First-principles data

Cs₂TeI₄ (space group I4/mmm, no. 139)
functional: r2SCAN
volume: 54.0 Å³/atom

Ni2B (space group I4/mcm), at 3 GPa
functional: PET-MAD-S 1.6 (machine-learned potential)
volume: 8.5 Å³/atom
experimental value: Ni2B (I4/mcm) at ambient pressure: volume 8.82 Å³/atom (diffraction)

Zr₃Ti₃Ge₂As (space group P6̄2m, no. 189), +2% biaxial strain in the (0001) plane
functional: HISS
volume: 17.9 Å³/atom

GaBNAs (space group P6̄m2, no. 187), -3% biaxial strain in the (0001) plane
functional: HSE06+D3
volume: 15.7 Å³/atom

Co₄Ga₃Ge (space group P4/mmm, no. 123)
functional: HSE06
remark: doubtful
volume: 11.9 Å³/atom

Ga₂Al₂P₃As (space group R3m, no. 160)
functional: rev-vdW-DF2
volume: 21.5 Å³/atom

ScTi₂Al₄ (space group I4/mmm, no. 139)
functional: PBEsol
volume: 17.2 Å³/atom

2H-zinc(II) selenide, +3% uniaxial strain along [1-100]
functional: PBEsol
volume: 22.6 Å³/atom
experimental value: unstrained ZnSe (P63mc): volume 22.39 Å³/atom (diffraction)

ZrGe (space group F-43m)
functional: r2SCAN
volume: 28.7 Å³/atom

Cu₃Ir₄Ge₂ (space group P3̄m1, no. 164)
functional: HISS
volume: 13.0 Å³/atom

La₆In₂NO (space group Fm3̄m, no. 225)
functional: PET-OMAD-S (machine-learned potential)
volume: 26.1 Å³/atom

Li₂MgBr₂Cl₂ (space group Cmmm, no. 65)
functional: PBEsol
volume: 20.9 Å³/atom